Computed values

At the MACE-MPA-0 (machine-learned potential) level, Cu4SnO5 [I4/m] shows a cell volume per atom of 11.2 A^3/atom.
According to r2SCAN, LaLuAl2O6 [P4/mmm] (at 3 GPa) has a cell volume per atom of 10.2 A^3/atom.
According to PBEsol, FeCoNi6B4 [Amm2] (at 8 GPa) has a cell volume per atom of 8.3 A^3/atom.
According to HSE06+D3, SnS2 [P21/c] has a cell volume per atom of 29.3 A^3/atom.
At the PBEsol level, SrPdSb [P63/mmc] shows a cell volume per atom of 26.4 A^3/atom.
When Ti2S (Pnnm) is measured, the volume is 14.72 Å³/atom (diffraction). At the LDA level, Ti2S [P63/mmc] shows a cell volume per atom of 15.2 A^3/atom.
Measurements on La2Zr2O7 (Fd-3m) find a volume of 14.26 Å³/atom (diffraction). According to MS0, lanthanum zirconate pyrochlore has a cell volume per atom of 14.3 A^3/atom.
When Sr2Nb2O7 (Cmc21) is measured, the volume is 13.58 Å³/atom (diffraction). At the SCAN+rVV10 level, strontium pyroniobate [C2/m] shows a cell volume per atom of 17.6 A^3/atom.
At the r2SCAN level, YPdSi [P63/mmc] (remark: doubtful: it relaxed to a cell whose proportions differ from the given one's by over 8%) shows a cell volume per atom of 20.0 A^3/atom.
In the lab, MnTiO3 (R-3) shows a volume of 10.89 Å³/atom (diffraction). According to rigid-ion Morse (force field), MnTiO3 [Pnma] (remark: not the ground state) has a cell volume per atom of 10.6 A^3/atom.
At the MACE-MPA-0 (machine-learned potential) level, BaBi2 [P21/m] shows a cell volume per atom of 38.7 A^3/atom.
According to PET-OMAD-S+D3(BJ) (machine-learned potential), CAl4Cl6O [R3m] (at 1 GPa) has a cell volume per atom of 22.5 A^3/atom.
According to PBEsol, MgGaB4 [P6/mmm] has a cell volume per atom of 9.3 A^3/atom.
According to HISS, Fe4Ni3Mn [Pmmm] (remark: doubtful: it relaxed to a cell whose proportions differ from the given one's by over 8%) has a cell volume per atom of 12.7 A^3/atom.
According to r2SCAN+D3(BJ), TiSn2S3Se3 [R3] (+2% strain applied along the [11-20] axis) has a cell volume per atom of 23.9 A^3/atom.
At the r2SCAN level, WFe3Si2 [P4/mmm] (at 12 GPa) shows a cell volume per atom of 10.7 A^3/atom.
At the PBEsol level, InGaAl3Sb5 [R3m] (R3m order with 14% unlike pairs) shows a cell volume per atom of 30.2 A^3/atom.
At the SevenNet-l3i5 (machine-learned potential) level, Ti2Pd3NiGe3 [Amm2] (ε_biax = +1.5% in the (001) plane) shows a cell volume per atom of 15.6 A^3/atom.
According to PET-MAD-S 1.6 (machine-learned potential), Nb4Ir3Pt [P2/m] has a cell volume per atom of 16.0 A^3/atom.
According to PBEsol, Ti5WFe4 [P4/mmm] (at 4 GPa) has a cell volume per atom of 12.8 A^3/atom.
At the PBEsol level, BaSr2CaMg4Co4Sn8 [I4/mmm] shows a cell volume per atom of 23.5 A^3/atom.
At the HSE06 level, MnCoB2 [Pmc21] (at 4 GPa) (remark: doubtful: the cell isn't fully relaxed) shows a cell volume per atom of 8.5 A^3/atom.
When unstrained BaGe4O9 (P3) is measured, the volume is 13.17 Å³/atom (diffraction). According to PBEsol, barium tetragermanate [P321] (ε_biax = -0.8% in the (11-20) plane) has a cell volume per atom of 13.1 A^3/atom.
At the PET-OMat-S (machine-learned potential) level, Mg4Se2STe [I-42m] shows a cell volume per atom of 27.6 A^3/atom.
At the SevenNet-l3i5 (machine-learned potential) level, In2AlSb3 [Fmmm] shows a cell volume per atom of 27.3 A^3/atom.
According to HSE06+D3, C3H20N4S10 [Fmm2] has a cell volume per atom of 13.9 A^3/atom.
According to r2SCAN, YCoF5 [C2/c] has a cell volume per atom of 14.5 A^3/atom.
In experiments on unstrained Zn2TiO4 (P4322), the volume is 10.81 Å³/atom (diffraction). At the rigid-ion Morse (force field) level, ordered inverse spinel zinc orthotitanate (ε_biax = +0.75% in the (001) plane) shows a cell volume per atom of 10.8 A^3/atom.
At the LDA level, MgAu2F12 [P-4m2] (at 1.5 GPa) shows a cell volume per atom of 13.4 A^3/atom.
According to r2SCAN+D3(BJ), TiSn2NbS8 [P3m1] has a cell volume per atom of 21.1 A^3/atom.
At the PBEsol level, YFe2GeP [I4mm] (-2.4% strain applied along the [110] axis) shows a cell volume per atom of 14.2 A^3/atom.
According to r2SCAN, Y4Co2Sn5 [C2/m] (ε_biax = +1% in the (010) plane) has a cell volume per atom of 23.5 A^3/atom.